Ti₂KSbO₆ (Pma2) by r²SCAN → mean atomic volume 13.1 Å³ per atom
Mo₂Nb₂C₃ (Pmn2₁) by r²SCAN → mean atomic volume 11.8 Å³ per atom
Al₂LiAsSe₂ (I-4m2) by r2SCAN+rVV10 → mean atomic volume 22.7 Å³ per atom
Ga₂InLi₂Ge₂P (P3m1) by vdW-DF3-opt2 → mean atomic volume 19.8 Å³ per atom
PdCu₂O₃ (Cccm) by r2SCAN+U → mean atomic volume 11.3 Å³ per atom
BiCs₂Sb (P2₁2₁2₁) by r²SCAN → mean atomic volume 50.1 Å³ per atom
SnNd₂S₄ (I-42d) by r²SCAN → mean atomic volume 23.1 Å³ per atom
ScAuSr₂O₄ (I4/mcm) by r²SCAN → mean atomic volume 16.5 Å³ per atom
LaVO4 (P21/c) by r2SCAN+U → mean atomic volume 13.9 Å³ per atom; vs experiment: volume = 13.91 Å³/atom (diffraction)
KAl2GeAs (P63mc) by r2SCAN+rVV10 → mean atomic volume 24.1 Å³ per atom
Hg2AsP3 (Pc) by r2SCAN+rVV10 → mean atomic volume 23.7 Å³ per atom
SrSnIr2O6 (C2/m) by HSE06 → mean atomic volume 14.6 Å³ per atom
Bi₈Cu₂LiSb (P3m1) by r2SCAN+rVV10 → mean atomic volume 29.5 Å³ per atom
1T'''-MoS₂ (P31m) by r2SCAN+rVV10 → mean atomic volume 18.4 Å³ per atom; vs experiment: MoS2 (R3m): volume = 17.73 Å³/atom (diffraction)
Mo3Fe2GaN (Fd-3m) by r²SCAN → mean atomic volume 12.5 Å³ per atom
2H-WS₂ by r2SCAN+D4 → mean atomic volume 18.2 Å³ per atom; vs experiment: volume = 17.68 Å³/atom (diffraction)
Ca₃SrSb₄S₈F₄ (P1) by r2SCAN+rVV10 → mean atomic volume 21.2 Å³ per atom
InGe₂P (Cm) by r2SCAN+rVV10 → mean atomic volume 24.9 Å³ per atom
NbHfBaKO₆ (F-43m) by r²SCAN → mean atomic volume 13.7 Å³ per atom
Re3Ni (P63/mmc) by r²SCAN → mean atomic volume 13.6 Å³ per atom
Te₇S (P3₂21) by r2SCAN+rVV10 → mean atomic volume 33.5 Å³ per atom
GaAlGeSiAs2 (P63mc) by r2SCAN+rVV10 → mean atomic volume 22.1 Å³ per atom
ZnSnF6 (Fm-3m) by r²SCAN → mean atomic volume 15.7 Å³ per atom; vs experiment: ZnSnF6 (R-3): volume = 13.55 Å³/atom (diffraction)
Mg₂₃Ba₆Si (Fm-3m) by r²SCAN → mean atomic volume 29.9 Å³ per atom